Computed values

Crystal & Space group & System & Method & Theoretical bandgap energy [eV] & experiment \\
\hline
defect chalcopyrite CdAl2Se4 & I-4 & +2.4% biaxial strain in the (001) plane, other dimensions held & PBE0@PBE & 3.6 & unstrained CdAl2Se4 (I-4): band gap = 3.07 eV (single crystal, 85 K, transmittance and reflectance) \\
ordered MoS0.75Se1.25 & P3m1 & +1.6% biaxial strain parallel to (0001), zero out-of-plane strain & LDA & 0.4 & - \\
sodium bismuth disulfide & R-3m & -0.5% (0001) biaxial strain & HSE06@PBE & 2.1 & NaBiS2 (alloy, Fm-3m): band gap = 1.4 eV (nanostructure, optical absorption) \\
indium aluminum oxide InAlO3 & R32 & - & HSE06@PBE & 4.4 & - \\